Calculated properties

Calculations on cubic tricesium antimonide (space group #225) (at 2 GPa) with DFT (PBEsol) yield a lattice constant a of 8.676 Å, a density of 5.293 g/cm³ and a mean distance to the nearest neighbour of 3.757 Å. As measured, Cs3Sb (Fm-3m) at ambient pressure has a = 9.128 Å (powder). As measured, Cs3Sb (cubic, Fm-3m) at ambient pressure has a density of 4.4 g/cm³.